{"formula": "Rb3AuSn4", "sg": "#59", "xc": "hybrid DFT (HSE06)", "computed min. direct gap [eV]": 1.254}
{"formula": "In3Al2N5", "sg": "Imm2", "case": "neutral In vacancy (site 2 of 2), 30-atom cell", "xc": "DFT (PBEsol)", "computed electronic gap between occupied and empty levels [eV]": 0.142}
{"formula": "PtNiO2", "case": "slab model of the (11-20) surface, about 7 Å thick (on the ordered crystal's own axes), with Cr for the outermost Ni", "xc": "hybrid DFT (HSE06)", "computed band gap Eg [eV]": 0.00}
{"formula": "TaTi3Mo2", "sg": "P4/mmm", "xc": "DFT (r2SCAN)", "cell parameter a [Å]": 3.197, "c-axis length [Å]": 9.765, "calculated density [g cm⁻³]": 8.595, "mean distance to the closest neighbouring atom [Å]": 2.738, "average distance from Ti to its 8 nearest neighbors [Å]": 2.821}
{"formula": "ordered In0.2Al0.8As0.4Sb0.6", "sg": "#8", "case": "(010) facet, 8.5 Å film", "xc": "hybrid DFT (HSE06)", "electron affinity [eV]": 3.92}
{"formula": "Ti3Ir2NiInAl2", "sg": "Amm2", "case": "neutral Ti vacancy (site 1 of 2), 27-atom cell", "xc": "OFR2", "density of states N(E) averaged over approximately EF ± 0.4 eV [states/eV per atom]": 0.542}
{"formula": "Sc5AuAl4", "sg": "#123", "xc": "DFT (PBEsol)", "remark": "doubtful", "density of states N(E) averaged over approximately EF ± 0.2 eV [states/eV per atom]": 0.685}
{"formula": "SrMg2Rh2", "sg": "#127", "case": "(100) facet, 7.8 Å film", "xc": "DFT (r2SCAN)", "surface energy per unit area [J/m²]": 1.39}
{"formula": "MoIr2Co", "sg": "I4/mmm", "case": "(100) surface, 3.8 Å film", "xc": "DFT (PBEsol)", "magnetic moment per atom [μB per atom]": 0.11}
{"formula": "Hf2TaSe3Te3", "sg": "Cm", "case": "sheet, 2 layers", "xc": "r2SCAN+D3(BJ)-ATM+SOC", "WF [eV]": 4.74}
{"formula": "RbZnI3", "sg": "C2/m", "case": "(001) surface, 11.7 Å film", "xc": "EV93", "electron affinity [eV]": 2.00}
{"formula": "In3PAs2", "sg": "#4", "case": "Sn_In center (site 2 of 3), 1 in 12", "xc": "hybrid DFT (HSE06)", "computed largest energy gap near the Fermi level [eV]": 0.337, "computed electronic gap between occupied and empty levels [eV]": 0.000, "expt.": "undoped In3PAs2 (alloy, F-43m): band gap = 0.7 eV (0 K, transmission edge and photoluminescence)"}